DFT results

dichromium pentafluoride (C2/c) / DFT (r2SCAN) / volume: 12.8 Å³/atom; vs measured: volume = 12.87 Å³/atom (diffraction)